Computed values

Q: What does r2SCAN+rVV10 give for CuPdBrCl₃ (No. 55)?
A: The volume per atom is 23 A^3/atom.

Q: What does DFT-r2SCAN give for Cu₂CdO₄ (No. 88)?
A: The volume per atom is 11 A^3/atom.

Q: What does DFT-HSE06 give for Mg2AsI6Br (C2/m)?
A: The volume per atom is 40 A^3/atom.

Q: What does DFT-r2SCAN give for Pd2Be3Si (R-3m)?
A: The volume per atom is 11 A^3/atom.

Q: What does r2SCANh give for NaCaBiTi3O3F12 (Cc)?
A: The volume per atom is 14 A^3/atom.

Q: What does DFT-r2SCAN give for arsenopyrite-type FeAsSe?
A: The volume per atom is 16 A^3/atom.

Q: What does r2SCAN+D4 give for GeTe2 (P-3m1)?
A: The volume per atom is 27 A^3/atom.

Task: estimate the DFT-PBEsol result for half-Heusler ScPtSb (No. 216).
Answer: volume per atom 21 A^3/atom

Q: What does DFT-r2SCAN give for scandium sesquisulfide (No. 12)?
A: The volume per atom is 22 A^3/atom.

Q: What does r2SCAN+rVV10 give for KCd₆ScTe₈ (No. 164)?
A: The volume per atom is 34 A^3/atom.

Task: estimate the r2SCAN+rVV10 result for Ba₈AgP₅ (No. 17).
Answer: volume per atom 33 A^3/atom

Task: estimate the DFT-r2SCAN result for PdAlO2 (R-3m).
Answer: volume per atom 10 A^3/atom

Q: What does DFT-HSE06 give for MgBe₂S₃ (No. 115)?
A: The volume per atom is 17 A^3/atom.

Task: estimate the r2SCAN+rVV10 result for Cu₃ZnTe₄ (No. 121).
Answer: volume per atom 25 A^3/atom

Q: What does r2SCAN+D4 give for NbGeSiP4 (R3m)?
A: The volume per atom is 20 A^3/atom.

Q: What does DFT-r2SCAN give for Ag₂AuSn₅P₆ (No. 8)?
A: The volume per atom is 23 A^3/atom.

Q: What does DFT-HSE06 give for Cu₂Ti₃Nb₂O₁₂ (No. 14) (nonmagnetic calculation)?
A: The volume per atom is 12 A^3/atom.

Q: What does DFT-r2SCAN give for hafnium trialuminide (No. 139)?
A: The volume per atom is 17 A^3/atom.

Task: estimate the r2SCAN+rVV10 result for Cs₄GeSe₄ (No. 218).
Answer: volume per atom 40 A^3/atom

Q: What does DFT-r2SCAN give for Co₃Be₁₃Al₂ (No. 119)?
A: The volume per atom is 8 A^3/atom.

Q: What does DFT-HSE06 give for alpha-bismuth niobate?
A: The volume per atom is 14 A^3/atom.
Measurements on it find a volume of 13.83 Å³/atom (diffraction).

Q: What does DFT-r2SCAN give for ScTi2N3 (P-3m1)?
A: The volume per atom is 10 A^3/atom.

Q: What does DFT-r2SCAN give for AgGaGe₂P₄ (No. 121)?
A: The volume per atom is 21 A^3/atom.

Q: What does DFT-r2SCAN give for LiZr2Ge2 (P4/mbm)?
A: The volume per atom is 18 A^3/atom.

Q: What does DFT-PBEsol give for V2Be5B4 (Fmmm)?
A: The volume per atom is 8 A^3/atom.

Q: What does DFT-HSE06 give for Sr2LaAl2NbO9 (P-3m1)?
A: The volume per atom is 11 A^3/atom.

Q: What does DFT-r2SCAN give for MgMnGe (Pnma)?
A: The volume per atom is 20 A^3/atom.
As measured, MgMnGe (P4/nmm) has a volume of 17.21 Å³/atom (diffraction).

Q: What does DFT-r2SCAN give for NaNbO2 (R3m)?
A: The volume per atom is 11 A^3/atom.
In experiments on NaNbO2 (P63/mmc), the volume is 11.01 Å³/atom (diffraction).

Task: estimate the r2SCAN+rVV10 result for Ba₂MgTaO₆ (No. 225).
Answer: volume per atom 14 A^3/atom

Task: estimate the DFT-r2SCAN result for Ti₂CoRu₂IrAl₂ (No. 160).
Answer: volume per atom 13 A^3/atom

Q: What does r2SCAN+rVV10 give for HgMo3Te2Se4 (P-6m2)?
A: The volume per atom is 23 A^3/atom.

Q: What does DFT-r2SCAN give for Ta₃B₂S₃ (No. 156)?
A: The volume per atom is 15 A^3/atom.